According to MACE-MPA-0 (machine-learned potential), tetragonal TiVSi (P4/nmm) has a cell volume per atom of 14 Å³ per atom.
At the r²SCAN level, TiNiSi-type TiPtGe (-2.25% biaxial strain in (001), no Poisson relaxation) (remark: doubtful: the average over energy may be far from the value at the Fermi level itself, and can even change the other way) shows a density of states within about 0.4 eV of the Fermi energy of 0.365 states/eV per atom.
According to HSE06+D3, NbSCl2 (C2) has a calculated Eg^dir of 1.829 eV.
At the HSE06 level, tetragonal TlGa₂ (I4/mmm) (remark: doubtful: it relaxed to a cell whose proportions differ from the given one's by over 8%) shows a calculated VBM–CBM gap of 0.0 eV.
According to PBEsol, tetragonal Cs₂HfBr₅I (I4mm) (+1% biaxial strain parallel to (110)) has a hole effective mass (harmonic mean over directions) of 0.843 m_0, an E_strain of 0.297 meV per atom and an average of the two in-plane principal stresses (tension taken as positive) of 0.160 GPa.
According to r²SCAN, monoclinic C₅FeSe₅ (C2/c) (+1% biaxial strain parallel to (100)) has an electron band mass of 2.86 m_0.
At the r²SCAN level, monoclinic PbCd₂ZnSe₄ (Cm) (+1.6% biaxial strain parallel to (010)) shows an E_strain of 2.938 meV per atom and an average of the two in-plane principal stresses (tension taken as positive) of 1.094 GPa.
At the PET-MAD-S 1.6+D3(BJ) (machine-learned potential) level, orthorhombic TiSSe (I2₁2₁2₁) (+2% axial strain along [010] at fixed cross-section) shows an E_strain of 0.759 meV per atom and a uniaxial tensile stress (negative in compression) of 0.451 GPa.
According to rSCAN, tetragonal Nb₂TaAl (P4/mmm) has a cell volume per atom of 17 Å³ per atom.
At the LDA level, trigonal HgMn₃Se₃Te (P3m1) (ferromagnetic order) shows a total magnetic moment per atom of 1.9 Bohr magnetons per atom.
In the lab, Sc2O3 (Ia-3) shows a bulk modulus of 154 GPa. At the PBEsol level, Gd2S3-type Sc2O3 (Pnma) shows a bulk modulus B0 of 187 GPa.
In the lab, unstrained GaSe (R3m) shows a band gap of 2.1 eV (Photoluminescence). According to HSE06+D3, γ-GaSe (R3m) (+1.5% uniaxial deformation along [11-20]) has a calculated VBM–CBM gap of 1.8 eV.
According to PBEsol+DMFT, trigonal Sn₂V₂SSe₇ (P3m1) (keeping the Ti₂V₂SSe₇ lattice) has a largest paramagnetic-state d-shell local moment at long times of 0.616 μB, a largest unscreened (instantaneous) d-shell local moment of 1.901 μB and a mass enhancement m*/m of 1.406.
According to PBEsol, rosiaite (PbSb₂O₆) has a hole effective mass (harmonic mean over directions) of 0.672 m_0.
According to SCAN, tetragonal Cs₂SCl₄Br₂ (I4/mmm) has a hole effective mass (harmonic mean over directions) of 2.070 m_0.
At the SevenNet-0 (machine-learned potential) level, trigonal Y₃PtCd₂ (P-3m1) shows a cell volume per atom of 25 Å³ per atom.
According to PET-OMAD-S (machine-learned potential), trigonal In₃Ga₂BSb₆ (P3m1) has a GH of 21.48 GPa, a polycrystalline Young's modulus (Hill) of 56.03 GPa, a C11 of 74.32 GPa, a C12 of 30.88 GPa, a C13 of 31.03 GPa and a C33 of 98.49 GPa.
At the r²SCAN level, orthorhombic InSb (Pmna) (+3% uniaxial deformation along [001]) (remark: doubtful) shows an E_strain of 6.489 meV per atom.
According to PBEsol, rhombohedral NaCdI₃ (R-3) (+2% biaxial strain parallel to (0001)) has a cell volume per atom of 36 Å³ per atom.
According to PBEsol, cubic LiMgPtPb (F-43m) has a bulk modulus B0 of 81 GPa.
At the r²SCAN level, La3NbO7 (Pnma) shows a formation energy per atom of -3.6 eV per atom.
According to r2SCANh, rhombohedral CdMoF₆ (R-3) has a largest on-site spin moment of 1.288 μB.
In the lab, unstrained ZnS (phase not stated) shows an electron mass of 0.28 m_e (at Γ). According to r²SCAN, 8H-ZnS (+2.4% biaxial strain parallel to (11-20)) has an electron band mass of 0.19 m_0.
At the r²SCAN level, orthorhombic SnSi₅ (C222) (keeping the GeSi₅ lattice) shows a mean nearest-neighbour distance of 2.339 Å and a ⟨dNN⟩ (Sn site, 4-fold coordination) of 2.488 Å.